{"formula": "orthorhombic SrZn2Al4", "sg": "Cmmm", "xc": "r2SCAN+rVV10", "calculated band gap [eV]": 0.00}
{"formula": "Ca4Sb2O9", "sg": "P-3c1", "xc": "HSE06", "calculated band gap [eV]": 4.95}
{"formula": "Mg4MnTiO8", "sg": "P2/m", "xc": "r2SCAN+U", "calculated band gap [eV]": 2.40}
{"formula": "X2-Sc2SiO5", "xc": "HSE06", "calculated band gap [eV]": 6.44}
{"formula": "orthorhombic Ca2Nb2O7", "sg": "Cmcm", "xc": "r2SCANh", "calculated band gap [eV]": 3.55, "observed": "Ca2Nb2O7 (phase not stated): band gap 4.3 eV (powder)"}
{"formula": "orthorhombic BaBi2Ta2O9", "sg": "Fmm2", "xc": "HSE06", "calculated band gap [eV]": 3.77}
{"formula": "Pb2SeI2", "sg": "R-3m", "xc": "HSE06+D3", "calculated band gap [eV]": 1.76}
{"formula": "CaMg2UN4", "sg": "I4/mmm", "xc": "HSE06", "calculated band gap [eV]": 2.58}
{"formula": "tetragonal CuBCl4", "sg": "P-42c", "xc": "HSE06", "calculated band gap [eV]": 5.34}
{"formula": "Gd2Cu2As3O", "sg": "P21/m", "xc": "HSE06", "calculated band gap [eV]": 0.00}
{"formula": "AgIn2AsTe2", "sg": "I-4m2", "xc": "HSE06+D3", "calculated band gap [eV]": 0.65}
{"formula": "hexagonal YInO3", "sg": "P63cm", "xc": "r2SCAN", "calculated band gap [eV]": 2.64, "observed": "band gap 3.8 eV (powder, diffuse reflectance edge)"}
{"formula": "CuAu-ordered GaAs0.5P0.5", "xc": "r2SCAN", "calculated band gap [eV]": 1.55, "observed": "GaAs0.5P0.5 (alloy, F-43m): band gap 2.0 eV (300 K)"}
{"formula": "SrCoGa4", "sg": "Pmma", "xc": "r2SCAN", "calculated band gap [eV]": 0.00}
{"formula": "InSn4Te5", "sg": "I4/m", "xc": "r2SCAN", "calculated band gap [eV]": 0.00}
{"formula": "orthorhombic PbCd2O4", "sg": "Imma", "xc": "HSE06", "calculated band gap [eV]": 1.20, "observed": "PbCd2O4 (amorphous): optical gap 1.8 eV"}